| Crystal | Symmetry | Case | Functional | Result | experimental value |
|---|---|---|---|---|---|
| Sr₂FeZnO₆ | Fm3̄m, No. 225 | under an applied pressure of 9 GPa | HSE | net spin moment 0.4 μ_B/atom | - |
| KTlZn₂As₂ | P3̄m1, No. 164 | - | DD-r²SCANH | theoretical energy gap 1.1 eV | - |
| Y9In3O2 | P-3m1 | - | MACE-MPA-0 (machine-learned potential) | formation energy per atom -1.1 eV atom⁻¹ | - |
| MgRhCo₂C | P4/mmm, No. 123 | (001)-plane biaxial strain: +2.25% | GGA-PBEsol | a-axis length 3.834 angstrom; unit cell dimension c 3.961 angstrom; density 7.333 g/cm3; ⟨d_NN⟩ 2.088 angstrom; shortest C nearest-neighbour distance 1.917 angstrom; distance from carbon to the furthest atom in its first coordination sphere 1.981 angstrom | - |
| MoWC₂ | P6̄m2, No. 187 | with the lattice vectors of NbMoC₂ | r²SCAN | Debye temperature from elastic constants 677.5 K | - |
| BaCu2Bi4 | Cmmm | +1.6% biaxial strain in the (010) plane, other dimensions held | r²SCAN+D3(BJ) | ⟨d_NN⟩ 2.874 angstrom; shortest Cu nearest-neighbour distance 2.583 angstrom; distance from copper to the furthest atom in its first coordination sphere 2.583 angstrom | - |
| CaZnGe₂O₆ | R3̄, No. 148 | - | WC | mean atomic volume 13 Å³/atom | CaZnGe2O6 (C2/c): volume = 12.01 Å³/atom (298 K, diffraction) |
| Zr8Co3Cu | C222 | +1% biaxial strain in the (010) plane | MACE-MPA-0 (machine-learned potential) | strain-induced change in total energy 1.418 meV/atom; direction-averaged in-plane stress σ_ip (positive for tension) 1.217 GPa | - |
| wurtzite MgTe | P63mc | -4.5% uniaxial strain along [11-20] | MS0 | conduction-band effective mass 0.20 m0 | - |
| UPSe | P4/nmm, No. 129 | - | PET-OMat-S (machine-learned potential) | mean atomic volume 21 Å³/atom | volume = 21.30 Å³/atom (diffraction) |
| HfRuGe | P-6m2 | - | HSE | formation energy per atom -0.7 eV atom⁻¹ | - |
| TiMnIrCu | P4₂/mmc, No. 131 | - | PET-OMat-S (machine-learned potential) | K_0 161 GPa | - |